Computed values

Calculations on MgCd2SeTe2 in P3m1, No. 156 with GW (G0W0@PBE) yield a calculated Eg (direct) of 1.629 eV.
With WC, we obtain for the yttrium thallium zinc phosphide Y3TlZnP4 in P-43m, No. 215 a calculated Eg (direct) of 1.672 eV.
Calculations on the potassium sodium niobium oxide K2NaNb3O9 in P3m1, No. 156 with GGA-PBEsol yield a calculated Eg (direct) of 2.145 eV.
With GGA-PBEsol, we obtain for Ca3Li3SbPAs in P-6, No. 174 a calculated Eg (direct) of 0.951 eV.
As measured, Bi2Te3 (R-3m) has a smallest direct gap of 0.18 eV. Calculations on the bismuth telluride Bi2Te3 in R-3m, No. 166 with PBE+D3(BJ) yield a calculated Eg (direct) of 0.254 eV.
Measurements on BN (hexagonal (layered), P63/mmc) find a smallest direct gap of 6.42 eV (film, 300 K, photocurrent excitation spectroscopy). Calculations on BN in F-43m, No. 216 (-2% biaxial strain in the (001) plane) with HSE06@PBE yield a calculated Eg (direct) of 10.53 eV.
With HSE, we obtain for InScNP in P3m1, No. 156 a calculated Eg (direct) of 1.632 eV.
Calculations on CdZnGa4O8 in F-43m (-2.4% uniaxial strain along [110]) with HSE06@PBE yield a calculated Eg (direct) of 3.546 eV.
Calculations on SrGeMoO6 in P312, No. 149 (-2.25% biaxial strain in the (11-20) plane) with HSE06@PBE yield a calculated Eg (direct) of 3.730 eV.
With BLYP, we obtain for the magnesium tin oxide MgSn2O5 in Cmcm, No. 63 (at 5 GPa) a calculated Eg (direct) of 2.211 eV.
In experiments on Cs2SnGeI6 (alloy, R3m), the band gap is 1.5 eV (film, optical absorption). Calculations on Cs2SnGeI6 in P4/m, No. 83 (-2% uniaxial strain along [001]) with GGA-PBE yield a calculated Eg (direct) of 0.491 eV.
Calculations on Mo4SSeTe6 in P3m1, No. 156 (-1.6% biaxial strain in the (0001) plane) with HSE yield a calculated Eg (direct) of 0.783 eV.
With mBJ, we obtain for the hafnium zirconium titanium oxide HfZr2TiO8 in I-42m, No. 121 (-3% uniaxial strain along [100]) a calculated Eg (direct) of 4.555 eV.
Calculations on Al3AsSb2 in P-4m2, No. 115 (+2.25% uniaxial strain along [001], other dimensions held) with HSE06@PBE yield a calculated Eg (direct) of 1.310 eV.
With GGA-PBEsol, we obtain for KNaBi2Hf4O12 in Pmm2 (+1% biaxial strain in the (100) plane) a calculated Eg (direct) of 3.481 eV.
With GGA-PBE, we obtain for a 2D form of Sn2GeSe6 a calculated Eg (direct) of 0.837 eV.